Simulation summary

## rhombohedral ordered Mg0.4Zn0.6O (space group R3m), Cl dopant on an O site (site 2 of 5), 1 out of 15
DFT-PBE results
lattice parameter along the a axis: 3.322 Å
unit-cell parameter c: 40.52 Å
average distance from the impurity site to the 4 nearest atoms: 2.461 Å
per-atom volume change ΔV/V_0: 4.944 %

## trigonal Al7 Mo1 Pt3 W1 (space group P312)
DFT-r2SCAN results
lattice parameter along the a axis: 4.942 Å
unit-cell parameter c: 8.491 Å

## rhombohedral Mn3 O8 V1 (space group R-3m)
PBE+D3(BJ) results
lattice parameter along the a axis: 5.777 Å
unit-cell parameter c: 13.63 Å
ρ_calc: 4.347 g/cm³
mean NN distance: 1.920 Å
mean interlayer spacing ⟨d⟩: 4.543 Å

## rhombohedral Bi1 O6 Ru2 Ti1 (space group R3)
DFT-PBEsol results
lattice parameter along the a axis: 5.135 Å
unit-cell parameter c: 15.14 Å
ρ_calc: 7.998 g/cm³
mean NN distance: 2.007 Å
average distance between Ru and its 6 nearest neighbours: 2.078 Å

## monoclinic Al5 In1 N6 (space group Cm), B dopant on an Al site (site 4 of 5), 1 out of 10
DFT-PBEsol results
lattice parameter along the a axis: 16.41 Å
b: 3.132 Å
unit-cell parameter c: 5.044 Å
average distance from the impurity site to the 4 nearest atoms: 1.703 Å
per-atom volume change ΔV/V_0: -3.660 %

## monoclinic I1 Te8 (space group C2), distant dopant pair
rev-vdW-DF2 results
lattice parameter along the a axis: 7.782 Å
b: 13.23 Å
unit-cell parameter c: 11.91 Å
shortest I···I pair distance d_min: 4.286 Å

## rhombohedral Cu3 S1 Se3 Ta1 (space group R3m), Ti dopant on a Ta site, 1 out of 4
DFT-PBEsol results
lattice parameter along the a axis: 7.797 Å
unit-cell parameter c: 9.783 Å
average distance from the impurity site to the 4 nearest atoms: 2.381 Å
per-atom volume change ΔV/V_0: -0.532 %

## hexagonal ordered Ge1.5Si1.5N4 (space group P-6), C dopant on a N site (next to 1 Ge and 2 Si), x_C = 6.25%
DFT-PBEsol results
lattice parameter along the a axis: 7.876 Å
unit-cell parameter c: 3.015 Å
average distance from the impurity site to the 3 nearest atoms: 1.847 Å
per-atom volume change ΔV/V_0: 1.318 %

## LaNbO4 (space group I41/a)
DFT-PBE results
lattice parameter along the a axis: 5.429 Å
unit-cell parameter c: 11.72 Å
ρ_calc: 5.686 g/cm³
mean NN distance: 1.982 Å
minimum distance between any two atoms: 1.875 Å
observed: LaNbO4 (monoclinic, C2/c): density = 5.906 g/cm³ (powder, X-ray density, XRD unit cell)

## rhombohedral Co3 Ir1 Si4 (space group R3)
DFT-PBEsol results
lattice parameter along the a axis: 6.339 Å
unit-cell parameter c: 7.788 Å

## rhombohedral Co1 Mn1 Nb2 Sb2 (space group R3m)
DFT-PBE results
lattice parameter along the a axis: 4.241 Å
unit-cell parameter c: 20.57 Å

## hcp aluminum
DFT-PBEsol results
lattice parameter along the a axis: 2.843 Å
unit-cell parameter c: 4.676 Å
ρ_calc: 2.737 g/cm³
mean NN distance: 2.843 Å
minimum distance between any two atoms: 2.843 Å
observed: Al (Fm-3m): density = 2.698 g/cm³ (at STP)

## rhombohedral Al1 Ga1 In2 Se6 (space group R3)
DFT-PBEsol results
lattice parameter along the a axis: 6.687 Å
unit-cell parameter c: 17.91 Å
ρ_calc: 5.749 g/cm³
mean NN distance: 2.585 Å
average distance between In and its 6 nearest neighbours: 2.745 Å

## rhombohedral As3 Cd4 Rb1 (space group R-3m)
DFT-PBEsol results
lattice parameter along the a axis: 4.469 Å
unit-cell parameter c: 36.69 Å
observed: a = 4.475, c = 36.946 Å (200 K, diffraction)

## 1T-platinum diselenide, P dopant on a Se site, x_P = 16.7%
r2SCAN+D3(BJ) results
lattice parameter along the a axis: 3.730 Å
unit-cell parameter c: 4.887 Å
average distance from the impurity site to the 3 nearest atoms: 2.378 Å
per-atom volume change ΔV/V_0: -6.238 %

## trigonal Hf1 Se1 Te1 (space group P3m1)
PBE+D3(BJ) results
lattice parameter along the a axis: 3.792 Å
unit-cell parameter c: 6.374 Å
ρ_calc: 8.054 g/cm³
mean NN distance: 2.732 Å
mean interlayer spacing ⟨d⟩: 6.374 Å

## tetragonal ordered Si0.75Ge0.25 (space group P-4m2)
DFT-r2SCAN results
lattice parameter along the a axis: 3.882 Å
unit-cell parameter c: 5.490 Å

## tetragonal lithium iron arsenide (LiFeAs) (space group P4/nmm)
DFT-PBE results
lattice parameter along the a axis: 3.780 Å
unit-cell parameter c: 6.121 Å
ρ_calc: 5.228 g/cm³
mean NN distance: 2.460 Å
minimum distance between any two atoms: 2.340 Å
observed: a = 3.77, c = 6.351 Å (tetragonal, powder X-ray diffraction)

## TiPN3 (space group C2/c)
DFT-PBEsol results
lattice parameter along the a axis: 9.347 Å
b: 8.630 Å
unit-cell parameter c: 4.963 Å

## monoclinic Al3 Ga2 In1 N6 (space group Pm), Se dopant on a N site (next to 1 Al, 1 Ga and 2 In), 1 out of 12
DFT-r2SCAN results
lattice parameter along the a axis: 5.666 Å
b: 3.238 Å
unit-cell parameter c: 8.045 Å
average distance from the impurity site to the 4 nearest atoms: 2.372 Å
per-atom volume change ΔV/V_0: 6.818 %

## hexagonal tin (Sn) (space group P63/mmc)
DFT-PBE results
lattice parameter along the a axis: 4.705 Å
unit-cell parameter c: 15.37 Å
ρ_calc: 5.351 g/cm³
mean NN distance: 2.876 Å
minimum interatomic distance excluding H atoms: 2.873 Å
observed: Sn (white tin, I41/amd): density = 7.3 g/cm³ (293 K)

## hexagonal Nb1 S4 V1 (space group P-6m2)
PBE+D3(BJ) results
lattice parameter along the a axis: 3.228 Å
unit-cell parameter c: 11.32 Å

## orthorhombic Cd7 Hg1 Se6 Te2 (space group Amm2), I dopant on a Se site (site 4 of 4), 1 out of 12
DFT-PBEsol results
lattice parameter along the a axis: 4.429 Å
b: 17.62 Å
unit-cell parameter c: 12.49 Å
average distance from the impurity site to the 4 nearest atoms: 3.002 Å
per-atom volume change ΔV/V_0: 2.838 %

## trigonal Hf1 S1 Se3 Sn1 (space group P3m1)
r2SCAN+D3(BJ) results
lattice parameter along the a axis: 3.744 Å
unit-cell parameter c: 12.27 Å